DFT results

We ran r2SCAN on IO2 in P21/c and found that its formation enthalpy is -0.19 eV atom⁻¹.
We ran r2SCAN on Pt2Sn3 in P63/mmc and found that its bulk elastic modulus is 119 GPa.
When CuWCl6 in R3 is calculated with r²SCAN+rVV10, the formation enthalpy is -0.98 eV atom⁻¹.
When Rb2PaTaSe6 in P-6m2 is calculated with r2SCAN, the calculated energy band gap is 0.00 eV.
When BaY2Se4 in C2/m is calculated with HSEsol, the calculated minimum direct energy gap is 2.49 eV and the ρ_calc is 4.71 g/cm³. In experiments on BaY2Se4 (CaFe2O4 type, Pnma), the density is 5.17 g/cm³ (X-ray).
When LiOH·3H2O in Cm is calculated with r²SCAN+rVV10, the formation enthalpy is -1.19 eV atom⁻¹.
When FeBe2 in Fd-3m is calculated with r2SCAN, the max. atomic moment is 2.44 μ_B, the Js is 0.98 T, the absolute value of the spin polarization at EF is 36 % and the ferromagnetic stabilization energy relative to the lowest competing magnetic order is 109 meV per magnetic atom. Measurements on FeBe2 (P63/mmc) find a net moment of 0.647 μB/atom (at 5 K, by magnetisation measurements).
When half-Heusler HfPtGe is calculated with PBE, the calculated minimum direct energy gap is 1.04 eV.
We ran r²SCAN+U on Li2BaMnV2O8 in P-3 and found that its cell volume per atom is 12.5 Å^3/atom. Measurements on it find a volume of 12.64 Å³/atom (293 K, diffraction).
When LuThBi in P4/nmm is calculated with r²SCAN+rVV10, the calculated energy band gap is 0.00 eV.
We ran HSE06 on K2Mg2AsP in P4/nmm and found that its calculated minimum direct energy gap is 2.27 eV.
When SnI2 in Pnma is calculated with r²SCAN+rVV10, the ρ_calc is 5.18 g/cm³, the formation energy with respect to competing phases is 17 meV atom⁻¹ and the cohesive energy (E_coh) is 2.63 eV atom⁻¹. Measurements on SnI2 (C2/m) find a cohesive energy of 168 kcal/mol (298 K). Measurements on SnI2 (monoclinic, C2/m) find a density of 5285 kg/m³ (298 K).
We ran r²SCAN+U on Ra11VO13 in Pm and found that its net magnetization is 0.00 Bohr magnetons per atom.
We ran r²SCAN+U on MgFe3O2(PO4)2 in C2 and found that its cell volume per atom is 11.1 Å^3/atom.
When double perovskite BaNdMn2O6 is calculated with PBE, the cell volume per atom is 11.9 Å^3/atom.
We ran HSE06 on half-Heusler ScPdSb and found that its calculated energy band gap is 0.47 eV. As measured, it has a band gap of 0.23 eV.
We ran r2SCAN on Rb2SF6 in P-3m1 and found that its net magnetization is 0.00 Bohr magnetons per atom.
We ran r2SCAN on VW2CrB6 in Amm2 (NM calculation) and found that its formation enthalpy is -0.42 eV atom⁻¹.
We ran r2SCAN on MnPd2Zn in I4/mmm and found that its net magnetization is 0.00 Bohr magnetons per atom.
When TmMg3 in P63/mmc is calculated with PBE, the bulk elastic modulus is 41 GPa.
When CsInSe2 in I4/mcm is calculated with r²SCAN+rVV10, the ρ_calc is 5.15 g/cm³, the formation energy with respect to competing phases is 31 meV atom⁻¹ and the cohesive energy (E_coh) is 3.33 eV atom⁻¹.
We ran r2SCAN on Lu2Hf2O7 in P1 and found that its calculated minimum direct energy gap is 4.78 eV.
When (SF2)(N3S3F3) in P1 is calculated with r²SCAN+rVV10, the ρ_calc is 2.24 g/cm³, the formation energy with respect to competing phases is 403 meV atom⁻¹ and the cohesive energy (E_coh) is 3.16 eV atom⁻¹.
When KSbAsCl7 in Ima2 is calculated with r²SCAN+rVV10, the ρ_calc is 2.67 g/cm³ and the cohesive energy (E_coh) is 2.84 eV atom⁻¹.